Calculated properties

KNa2Sb (space group R3m) by DFT (r2SCAN) (remark: doubtful) -> harmonic mean of the directional hole effective masses 0.562 m₀
antifluorite Ca2Ge by DFT (r2SCAN) -> volume per atom 30.8 Å^3/atom [experimental value: Ca2Ge (P63mc): volume 31.39 Å³/atom (diffraction)]
ScO2 (space group C2/m) by DD-r²SCANH -> calculated energy band gap 6.15 eV
MgHg2Be2S5 (space group Imm2) by DFT (r2SCAN) (remark: without LO-TO splitting) -> maximum zone-center phonon frequency (no LO-TO splitting) 563 cm-1
Co4Pd (space group Immm) by PET-OMat-S (machine-learned potential) (remark: without LO-TO splitting) -> maximum zone-center phonon frequency (no LO-TO splitting) 236 cm-1
Sr2SH2 (space group I4/mmm) by DFT (r2SCAN) (remark: without LO-TO splitting) -> maximum zone-center phonon frequency (no LO-TO splitting) 987 cm-1
Cr3Si-type Nb3Rh, +1.5% biaxial strain in the (001) plane by hybrid DFT (HSE06) -> N(E) within ~0.2 eV of E_F 0.401 states/eV per atom, total energy per atom referenced to zero strain 11.03 meV per atom, ⟨σ_∥⟩ (tension positive) 6.782 GPa
Ca2VAsO7 (space group Cm), -0.5% uniaxial strain along [100] by HSE06+BSE -> E_b (lowest direct exciton) 2.517 eV, first bright exciton energy E_X 3.459 eV, n_BSE(589 nm) 1.874
Mg2AuZn3 (space group R-3m) by MACE-MPA-0 (machine-learned potential) -> lowest q = 0 optical phonon frequency ν_opt (minus sign if imaginary) 38.80 cm-1
α-PbO2-type GeO2 (space group Pbcn) by PET-OMAD-S (machine-learned potential) -> volume per atom 9.2 Å^3/atom [experimental value: GeO2 (P42/mnm): volume 9.23 Å³/atom (diffraction)]
PtAg5 (space group Cmmm) by EAM (force field) -> K_0 119 GPa
Sr4Pd4SbAs3 (space group Imm2) by optB88-vdW -> E_form -0.91 eV atom⁻¹
Zn2Sn2As3Sb (space group C2) by optB88-vdW (remark: doubtful: it includes the strain energy of another functional's geometry) -> E_form -0.13 eV atom⁻¹
GaTaSe4 (space group P2/c) by hybrid DFT (HSE06) -> lowest q = 0 optical phonon frequency ν_opt (minus sign if imaginary) -74.84 cm-1
ScSeCl (space group Pmmn) by rVV10 -> lowest q = 0 optical phonon frequency ν_opt (minus sign if imaginary) 81.92 cm-1
BeZnGe2As4 (space group I-4) by DFT-PBEsol -> E_form -0.14 eV atom⁻¹
ordered BaSe0.5S0.5 (space group P4/mmm) by TM -> volume per atom 34.2 Å^3/atom
KBC (space group P-6m2) by RPA@r²SCAN (remark: doubtful: it includes the strain energy of another functional's geometry) -> E_form 0.14 eV atom⁻¹
Ti3NbN2 (space group Imm2) by PET-OMat-S (machine-learned potential) -> K_0 178 GPa
KC2S2 (space group I4/mmm) by DFT-PBEsol (remark: without LO-TO splitting) -> maximum zone-center phonon frequency (no LO-TO splitting) 1467 cm-1
AlSiCN (space group P3m1) by DFT-PBEsol (remark: without LO-TO splitting) -> maximum zone-center phonon frequency (no LO-TO splitting) 792 cm-1
In2SnPb (space group I-4m2) by hybrid DFT (HSE06) -> volume per atom 28.0 Å^3/atom
MgCdZn4Te6 (space group Pmm2) by DFT-PBEsol -> E_form -0.46 eV atom⁻¹
W2IrRu (space group I4/mmm) by HSE12s -> calculated energy band gap 0.00 eV
V6Sn2O (space group P-3m1) by MACE-MPA-0 (machine-learned potential) (remark: doubtful: it relaxed to a cell whose proportions differ from the given one's by over 8%) -> VRH shear modulus G 44.94 GPa, Hill-averaged Young's modulus 119.0 GPa, stiffness matrix element C11 172.3 GPa, stiffness matrix element C12 95.01 GPa, stiffness matrix element C13 78.58 GPa, stiffness matrix element C33 165.7 GPa
B3PAsSb (space group P3m1), -2.25% biaxial strain in the (0001) plane by hybrid DFT (HSE06) -> volume per atom 13.7 Å^3/atom
CsRbTl2Hg2S4 (space group P2) by DFT-PBEsol (remark: without LO-TO splitting) -> maximum zone-center phonon frequency (no LO-TO splitting) 352 cm-1
Ga4BAs5 (space group R3m), +1% uniaxial strain along [11-20], other dimensions held by MACE-MPA-0 (machine-learned potential) -> total energy per atom referenced to zero strain 0.820 meV per atom, uniaxial stress (+ tensile, − compressive) 1.198 GPa
IrGaO4 (space group I41md) by SevenNet-l3i5 (machine-learned potential) (remark: without LO-TO splitting) -> maximum zone-center phonon frequency (no LO-TO splitting) 707 cm-1
MnIn2S2Se2 (space group P1), on the lattice of MnGa2S2Se2 by DFT-PBEsol -> net magnetization 0.71 μ_B/atom
CuAl2-type Ta2Ni (space group I4/mcm), +3% biaxial strain in the (001) plane, other dimensions held by EAM (force field) -> lowest q = 0 optical phonon frequency ν_opt (minus sign if imaginary) 74.83 cm-1
TiHfNbIr (space group F-43m) by DFT (r2SCAN) -> electron-phonon coupling strength λ 0.584, mean free path of electrons at room temperature 3.830 nm